Simulation summary

According to HSE06, Fe$_{2}$Si (diiron silicide) (P$\bar{3}$m1) (+1% biaxial strain in the (0001) plane) (remark: doubtful: the cells may be in different spin or electronic states, so their differences needn't come from the stated change; without LO-TO splitting) has an ω$_{max}$(Γ) of 332 cm^-1.
At the r2SCAN level, Nb2GaAl3 (R-3m) (at 3 GPa) (remark: without LO-TO splitting) shows an ω$_{max}$(Γ) of 557 cm^-1.
According to PBEsol, Zr3Au2Cd (P4/mmm) (remark: without LO-TO splitting) has an ω$_{max}$(Γ) of 177 cm^-1.
According to r2SCAN, SnSi$_{4}$GeC$_{4}$ (Cm) (remark: without LO-TO splitting) has an ω$_{max}$(Γ) of 838 cm^-1.
At the PET-OMAD-S (machine-learned potential) level, SnPbGe2 (Pmc21) (remark: without LO-TO splitting) shows an ω$_{max}$(Γ) of 213 cm^-1.
According to MACE-MPA-0 (machine-learned potential), TaP (tantalum monophosphide) (I4$_{1}$md) (remark: without LO-TO splitting) has an ω$_{max}$(Γ) of 335 cm^-1. When it is measured, the highest zone-centre phonon is 411 cm⁻¹ (single crystal, Raman at room temperature).
According to PET-OMAD-S (machine-learned potential), TaZr$_{5}$C$_{2}$N$_{4}$ (P$\bar{6}$m2) (remark: without LO-TO splitting) has an ω$_{max}$(Γ) of 675 cm^-1.
At the EAM (force field) level, AlCuTi$_{2}$ (Pmmm) (remark: doubtful: it relaxed to a cell whose proportions differ from the given one's by over 8%; without LO-TO splitting) shows an ω$_{max}$(Γ) of 297 cm^-1.
According to PET-OMat-S (machine-learned potential), TlAl$_{2}$Ir$_{3}$Mn$_{3}$Ta$_{3}$ (Imm2) (-2.25% biaxial strain in the (001) plane) (remark: without LO-TO splitting) has an ω$_{max}$(Γ) of 331 cm^-1.
At the HSE06+D3 level, InGa3Te3S (P3m1) (at 2 GPa) (remark: without LO-TO splitting) shows an ω$_{max}$(Γ) of 303 cm^-1.
At the r2SCAN level, InAgTe$_{2}$O$_{8}$ (C2/m) (-1.5% biaxial strain in the (001) plane) (remark: without LO-TO splitting) shows an ω$_{max}$(Γ) of 846 cm^-1.
According to PET-OMat-S (machine-learned potential), AuKSe (Cmcm) (remark: without LO-TO splitting) has an ω$_{max}$(Γ) of 225 cm^-1.
According to GFN1-xTB (tight binding), ordered Sn$_{0.1}$Ge$_{0.3}$Si$_{0.6}$ (R3m) (remark: without LO-TO splitting) has an ω$_{max}$(Γ) of 473 cm^-1.
According to PBEsol, Cu$_{2}$Ti$_{3}$ (I4/mmm) (at 8 GPa) (remark: without LO-TO splitting) has an ω$_{max}$(Γ) of 325 cm^-1.
According to PET-OMAD-S (machine-learned potential), Nb$_{2}$V (I4/mmm) (remark: without LO-TO splitting) has an ω$_{max}$(Γ) of 186 cm^-1.
According to HSE06, B$_{5}$PAsSb$_{3}$ (R3m) (-1.5% biaxial strain in the (10-10) plane) (remark: without LO-TO splitting) has an ω$_{max}$(Γ) of 799 cm^-1.